Within WC, Zr$_{2}$Pt$_{2}$PbSi (space group #160) (remark: doubtful: it includes the strain energy of another functional's geometry) is found to have a formation enthalpy of -0.86 eV/atom.

Within DFT-r2SCAN, BaAg$_{2}$Si$_{2}$ (space group #139) ((110)-plane biaxial strain: +2%) is found to have a mean density of states in a window of roughly ±0.2 eV centred on E$_{F}$ of 0.348 states/eV per atom, a strain energy of 6.910 meV per atom and an average in-plane normal stress (+ tensile, − compressive) of 2.491 GPa.

Experimentally, unstrained Sc2Ge2O7 (C2/m) has a refractive index of 1.847. thortveitite-type scandium digermanate ((100)-plane biaxial strain: -0.75%) was studied in HSE06+BSE, where its binding energy of the lowest zero-momentum exciton equals 0.898 eV, its first bright exciton energy E$_{X}$ equals 5.540 eV and its refractive index at 589 nm including excitonic effects equals 1.958.

Within optB88-vdW, BaSrPd$_{2}$As$_{2}$ (space group #164) is found to have a computed electronic band gap of 0.00 eV.

Within DFT-HSE06, Rb$_{2}$VMnF$_{6}$ (space group #225) is found to have an average volume per atom of 15.1 Å³ per atom.

Within PET-OMat-S (machine-learned potential), K$_{2}$Au$_{2}$Se$_{3}$S (space group #38) is found to have a formation enthalpy of -0.60 eV/atom.

Within SevenNet-l3i5+D3(BJ) (machine-learned potential), Ba$_{2}$LuBiO$_{6}$ (space group #225) is found to have a formation enthalpy of -2.57 eV/atom.

Within DFT-HSE06, MgZn3Se4 (space group P-43m) (remark: without LO-TO splitting) is found to have a highest phonon wavenumber at q = 0 (without LO–TO splitting) of 298 cm^-1.

Within PET-OMat-S (machine-learned potential), Y$_{2}$ZnNi$_{3}$ (space group #166) is found to have a softest optical mode frequency at q = 0 (negative if unstable) of 84.02 cm^-1.

BaMgO$_{2}$ (space group #129) was studied in DFT-PBEsol (remark: doubtful: the cell is unstable against strain in DFT), where its elastic modulus C$_{11}$ equals 98.81 GPa, its elastic modulus C$_{12}$ equals 175.0 GPa, its elastic modulus C$_{13}$ equals 42.75 GPa, its elastic modulus C$_{33}$ equals 173.6 GPa and its elastic modulus C$_{44}$ equals 39.74 GPa.

MgPtCuPb (space group #216) was studied in DFT-HSE06, where its elastic modulus C$_{44}$ equals 37.93 GPa and its ν (Hill average) equals 0.431.

Within DFT (LDA), Ti$_{2}$CoNi$_{3}$Al$_{6}$ (space group #107) (remark: doubtful: it includes the strain energy of another functional's geometry) is found to have an enthalpy of mixing ΔH$_{mix}$ from the P4/mmm end members TiNi$_{2}$Al$_{3}$ and TiCo$_{2}$Al$_{3}$ of 8.841 meV per atom.

Within r2SCAN+D3(BJ), VAsO5 (space group P4/nmm) (on the lattice of VPO5) is found to have a softest optical mode frequency at q = 0 (negative if unstable) of -148.5 cm^-1.

Within BEEF-vdW, BeMgSn$_{2}$As$_{4}$ (space group #121) is found to have a bulk modulus of 52 GPa.

In the lab, TiB2 (P6/mmm) shows a formation enthalpy of -323.8 kJ/mol (298 K). AlB2-type TiB2 (space group P6/mmm) was studied in PET-OMat-S (machine-learned potential), where its formation enthalpy equals -1.04 eV/atom.

NiCr (space group Pmma) was studied in AM05, where its average volume per atom equals 10.6 Å³ per atom.

MgCdHg2Te4 (space group Pm) was studied in DFT-r2SCAN (remark: without LO-TO splitting), where its highest phonon wavenumber at q = 0 (without LO–TO splitting) equals 242 cm^-1.

In experiments on unstrained SiC (4H, P63mc), the band gap is 3.2 eV (scanning tunnelling spectroscopy). Within ωB97X, SiC (carborundum) (space group #187) (+1% strain applied along the [11-20] axis) is found to have a computed electronic band gap of 7.12 eV.

When CoFe0.5Al0.5 (Pm-3m) is measured, the ordered moment is 2.68 μB (film, 10 nm, for Fe, 300 K, XMCD sum rules). Co$_{2}$FeAl (space group #225) (uniaxial strain ∥ [001]: -3.6%, transverse dimensions constant) was studied in DFT-r2SCAN, where its mean density of states in a window of roughly ±0.2 eV centred on E$_{F}$ equals 0.228 states/eV per atom, its average v$_{F}$ equals 7.012 10⁵ m/s, its spin polarisation near the Fermi level equals 60.85 %, its largest atomic spin magnetic moment equals 2.917 Bohr magnetons, its strain energy equals 14.83 meV per atom and its uniaxial stress (tension positive) equals -12.53 GPa.

Within DFT-r2SCAN, AuCu$_{7}$ (space group #225) is found to have an average volume per atom of 12.3 Å³ per atom.

ordered AlP$_{0.5}$Sb$_{0.5}$ (space group #115) ((110)-plane biaxial strain: +1%) was studied in B3LYP, where its computed electronic band gap equals 1.86 eV.

CsTlZrF$_{6}$ (space group #149) was studied in DFT-PBEsol, where its calculated density equals 4.213 g/cm3, its mean distance to the closest neighbouring atom equals 2.210 angstrom, its lattice parameter along the a axis equals 6.570 angstrom and its average of the 6 shortest interatomic distances from the Tl site equals 2.734 angstrom.

Ta$_{4}$VN$_{5}$ (space group #187) was studied in vdW-DF-cx (remark: doubtful: it includes the strain energy of another functional's geometry), where its formation enthalpy equals -1.59 eV/atom.

Within PET-OMat-S (machine-learned potential), TaWV$_{4}$ (space group #65) (remark: without LO-TO splitting) is found to have a highest phonon wavenumber at q = 0 (without LO–TO splitting) of 233 cm^-1.

Measurements on CsAuSe3 (C2/c) find a = 6.483, b = 13.789, c = 7.651 Å (single crystal, single-crystal X-ray diffraction, on the paper's own axes). Within DFT-PBEsol, CsAuSe3 (space group C2/c) is found to have a lattice parameter along the a axis of 6.511 angstrom, a lattice parameter b of 13.15 angstrom, a unit cell dimension c of 7.548 angstrom, a calculated density of 6.235 g/cm3, a mean distance to the closest neighbouring atom of 2.639 angstrom and an interaxial angle β in the conventional cell of 110.9 degrees.

Within PET-OMAD-S (machine-learned potential), Al$_{2}$SSe$_{2}$ (space group #44) is found to have a modulus of rigidity (Hill average) of 17.59 GPa, a modulus of elasticity (Hill average) of 43.31 GPa, a ν (Hill average) of 0.231, a polycrystalline longitudinal sound velocity of 3.828 km s⁻¹, a v$_{t}$ (polycrystal) of 2.263 km s⁻¹ and a Debye temperature derived from elastic moduli of 260.2 K.

CaAgPtGe2 (space group I-4m2) was studied in BLYP, where its formation enthalpy equals -0.47 eV/atom.

Nb5Fe (space group P4/mmm) was studied in SevenNet-l3i5 (machine-learned potential), where its bulk modulus equals 194 GPa.

Within DFT-PBEsol, Ga$_{5}$N$_{3}$As$_{2}$ (space group #160) ((10-10)-plane biaxial strain: +1%) is found to have a strain energy of 2.187 meV per atom and an average in-plane normal stress (+ tensile, − compressive) of 2.279 GPa.

Within r2SCAN+D4+SOC, Cd$_{4}$HgSSe$_{4}$ (space group #160) ((0001)-plane biaxial strain: +1.6%) is found to have a computed minimum vertical band gap of 0.421 eV.

SnPbGe3Si3 (space group Pm) was studied in optB88-vdW, where its formation enthalpy equals 0.18 eV/atom.

Within mBEEF, CsRbThBaS4 (space group P2/m) is found to have a computed minimum vertical band gap of 2.940 eV.